[DFT-PBEsol] TiNbCo4 (F-43m, no. 216), neutral Nb-site vacancy, periodic cell with 24 atoms: density of states within about 0.4 eV of the Fermi energy = 1.442 states/eV per atom
[DFT-PBEsol] ordered Ga0.25Al0.75N (Cm, no. 8), +2.4% biaxial strain in the (001) plane ({10-11} of the parent hexagonal lattice): cell length a = 11.39 angstrom, cell parameter along the b axis = 3.205 angstrom, c-axis lattice parameter = 5.379 angstrom
[DFT-PBEsol] NiCu, (100) film, about 8 Å thick ({111} on the underlying cubic axes): cell length a = 2.475 angstrom, cell parameter along the b axis = 4.308 angstrom, mean NN distance = 2.430 angstrom, vertical distance between the top and bottom atoms = 6.151 angstrom
[DFT-PBEsol] C15 HfZn2, substitutional Sc impurity at the Hf site, 1-in-8 replacement: substitution energy = -0.24 eV
[DFT-PBEsol] CdGeN2, (11-20) film, about 8 Å thick (on the ordered crystal's own axes): cell length a = 5.674 angstrom, cell parameter along the b axis = 5.765 angstrom, mean NN distance = 1.912 angstrom, vertical distance between the top and bottom atoms = 7.304 angstrom
[DFT-PBE] VPtNi (Pmmm, no. 47), (110) face, slab thickness = 8.5 Å: density of states within about 0.2 eV of the Fermi energy = 1.116 states/eV per atom
[PET-OMat-S (machine-learned potential)] ordered BeCd0.5Zn0.5Te1.5Se0.5 (Cm, no. 8): incompressibility = 49 GPa
[DFT-PBE] Ni3Al2Sb2 (Cm, no. 8), (010) face, slab thickness = 9.8 Å: vacuum work function = 4.60 eV
[DFT-PBE] Ga2AlN3 (P63mc, no. 186), substitutional Si impurity at the Ga site (site 1 of 2), 1-in-12 replacement: theoretical width of the largest electronic gap close to EF = 1.958 eV, theoretical energy gap between occupied and unoccupied states = 0.000 eV [lab value: Ga2AlN3 (alloy, P63mc): band gap 4.09 eV (film, photoluminescence peak)]
[MACE-MPA-0 (machine-learned potential)] CsErS4 (P4/nbm, no. 125) (remark: not the ground state): incompressibility = 42 GPa
[DFT-PBE] BaSi (Cmcm): density of states within about 0.2 eV of the Fermi energy = 0.304 states/eV per atom
[DFT (LDA)] AgAlOSe (R3m, no. 160): theoretical bandgap energy = 0.00 eV
[DFT (r2SCAN)] AuCu3-type YSn3 (Pm-3m, no. 221), (111) face, slab thickness = 10.7 Å: E_surf = 0.41 J/m^2
[DFT-PBE] GaAlNP (P3m1, no. 156), neutral Ga antisite on the P site (next to 3 Al and 1 Ga), 32-atom supercell at +0.8% (0001) epitaxial strain: theoretical energy gap between occupied and unoccupied states = 0.000 eV
[PET-OMAD-S (machine-learned potential)] Al6P2Sb3As (Cm, no. 8): shear modulus (VRH average) = 32.57 GPa, aggregate Young's modulus Y (VRH) = 83.08 GPa, largest normal-mode wavenumber at the simulation cell's Brillouin-zone center = 408.2 cm^-1, mixing enthalpy with respect to Cm Al3PAs2 and Cm Al3PSb2 = 7.091 meV atom⁻¹, VRH Poisson's ratio = 0.276, estimated Vickers hardness (empirical correlation) = 4.918 GPa
[DFT-PBEsol] Cd4Zn2TeS5 (C2): density ρ = 4.988 g cm⁻³, mean NN distance = 2.433 angstrom, cell length a = 12.94 angstrom, cell parameter along the b axis = 5.781 angstrom, c-axis lattice parameter = 8.118 angstrom, ∠(a, c) of the conventional cell = 107.8 deg
[DFT-PBE] MnCo2Ge (Fm-3m, no. 225) (remark: doubtful: the average over energy may be far from the value at the Fermi level itself, and can even change the other way): spin polarisation near the Fermi level = 69.28 %
[DFT-PBEsol] chalcopyrite BeSiAs2: formation energy from the elements = -0.20 eV atom⁻¹
[DFT-PBEsol] HfMoN2 (P-6m2, no. 187): second-order elastic constant C13 = 174.2 GPa, second-order elastic constant C33 = 669.5 GPa, second-order elastic constant C44 = 194.4 GPa, VRH Poisson's ratio = 0.241, polycrystalline P-wave velocity = 7.009 km/s, transverse wave speed cT in a polycrystalline solid = 4.092 km/s
[PET-MAD-S 1.6 (machine-learned potential)] ZrTa5C6 (C2/m, no. 12): shear modulus (VRH average) = 146.6 GPa, aggregate Young's modulus Y (VRH) = 367.2 GPa, VRH Poisson's ratio = 0.252, polycrystalline P-wave velocity = 5.843 km/s, transverse wave speed cT in a polycrystalline solid = 3.363 km/s, Debye temperature from elastic constants = 494.1 K
[DFT (LDA)] tetradymite-type Sb2SeTe2, substitutional I impurity at the Te site, 1-in-14 replacement (remark: doubtful: it includes the strain energy of another functional's geometry): substitution energy = -0.23 eV
[revPBE] HfO2 (Pca21), (100) surface, 5.3 Å film: EA = 2.89 eV [lab value: HfO2 (phase not stated): electron affinity 2.7 eV]
[DFT (LDA)] ordered Mg0.5Cd0.5S0.5Te0.5 (R3m, no. 160), (11-20) face, slab thickness = 4.3 Å: ionization energy = 6.09 eV
[DFT-PBEsol] PdNiSi (Cm, no. 8), substitutional Ge impurity at the Si site (next to 4 Ni and 5 Pd), 1-in-9 replacement: substitution energy = 0.81 eV